Calculated properties

PBE predicts that rhombohedral ZnCd4Se4Te (R3m, rhombohedral) has a shear modulus (VRH average) of 15.19 GPa, a Hill Young's modulus E_H of 40.84 GPa, an elastic constant C11 of 66.22 GPa, an elastic constant C12 of 32.85 GPa, an elastic constant C13 of 29.80 GPa and an elastic constant C33 of 77.25 GPa.
PBEsol gives tetragonal lanthanum lutetium aluminum oxide LaLuAl2O6 (I-42m, tetragonal) (+2% [110] uniaxial strain) an electron effective mass of 0.74 m_0.
LDA predicts that trigonal SnTaS2Se2 (P3m1, trigonal) has a N(E) within ~0.2 eV of E_F of 0.346 states/eV per atom.
SevenNet-l3i5 (machine-learned potential) gives triclinic NaH2As3O9 (P-1, triclinic) a formation energy per atom of -1.23 eV atom⁻¹.
r2SCAN predicts that tetragonal indium aluminum arsenide In2AlAs3 (I-4m2, tetragonal) (-3% [110] uniaxial strain) has an average volume per atom of 26.2 Å³/atom.
PBEsol gives trigonal hafnium niobium aluminum carbide HfNbAlC (P-3m1, trigonal) (+3% [0001] uniaxial strain) a N(E) within ~0.2 eV of E_F of 0.345 states/eV per atom, a strain energy of 9.711 meV atom⁻¹ and a uniaxial normal stress (compression negative) of 6.870 GPa.
r2SCAN predicts that monoclinic In2GeSiO7 (Cm, monoclinic) has a computed E_g of 3.15 eV.
optB88-vdW predicts that GeSiCSn (Pmm2) has an average volume per atom of 19.2 Å³/atom.
PBEsol predicts that TiSi2O6 (C2) (-1% biaxial strain in the (100) plane) has an average volume per atom of 14.5 Å³/atom.
r2SCAN predicts that hexagonal indium gallium aluminum selenide In2GaAlSe6 (P-6m2, hexagonal) has a lowest optical phonon frequency at Γ (imaginary shown as negative) of -115.8 cm^-1.
PET-MAD-S 1.6+D3(BJ) (machine-learned potential) predicts that monoclinic SnPI (Cm, monoclinic) has a compression modulus of 26 GPa.
PBEsol predicts that CuGaCr2Se6 (R3) (-0.5% uniaxial strain along [0001]) has a magnetization M of 0.44 Bohr magnetons per atom.
PBEsol gives monoclinic titanium chromium nitride Ti2CrN3 (C2/m, monoclinic) an aggregate compressional wave velocity V_P of 9.587 km/s, a v_t (polycrystal) of 5.588 km/s and an elastic Debye temperature θ_D of 889.0 K.
PBEsol gives rhombohedral GaInNAs (R3m, rhombohedral) an average volume per atom of 18.8 Å³/atom.
PBE predicts that trigonal V4CN3 (P3m1, trigonal) has a N(E) within ~0.2 eV of E_F of 0.771 states/eV per atom.
PBE predicts that rhombohedral ScRbPBr (R3m, rhombohedral) has an elastic constant C33 of 61.05 GPa, an elastic constant C44 of 14.84 GPa, a Poisson's ratio (Voigt–Reuss–Hill average) of 0.283, an aggregate compressional wave velocity V_P of 3.955 km/s, a v_t (polycrystal) of 2.177 km/s and an elastic Debye temperature θ_D of 236.1 K.
revPBE gives orthorhombic scandium indium nitride Sc3InN4 (Cmmm, orthorhombic) (-2% [001] uniaxial strain) a computed minimum direct band gap of 0.746 eV.
PBEsol predicts that orthorhombic indium gallium phosphide In2GaP3 (Imm2, orthorhombic) (-1.6% [010] uniaxial strain) has a lowest optical phonon frequency at Γ (imaginary shown as negative) of 65.45 cm^-1.
PBEsol predicts that tetragonal GeSb2S4 (I-4m2, tetragonal) has an average volume per atom of 22.3 Å³/atom.
r2SCAN gives Ruddlesden–Popper Mn2Ca3O7 (Cmc21, orthorhombic) an average volume per atom of 11.1 Å³/atom. Experimentally, it has a volume of 11.10 Å³/atom (298 K, diffraction).
MACE-MPA-0 (machine-learned potential) predicts that trigonal In2PAs (P3m1, trigonal) has a lowest optical phonon frequency at Γ (imaginary shown as negative) of 53.49 cm^-1.
SevenNet-0 (machine-learned potential) predicts that rhombohedral tungsten hafnium carbide WHf4C5 (R-3m, rhombohedral) has a compression modulus of 270 GPa.
r2SCAN+rVV10 predicts that O1-NiO2 (P-3m1, trigonal) ((0001) in-plane biaxial strain of +1.5%, no out-of-plane cell relaxation) has a computed minimum direct band gap of 1.414 eV.
PBEsol predicts that trigonal GaBP2 (P3m1, trigonal) (remark: doubtful: the gap is so narrow that the bands may be inverted) has an electron effective mass of 0.32 m_0.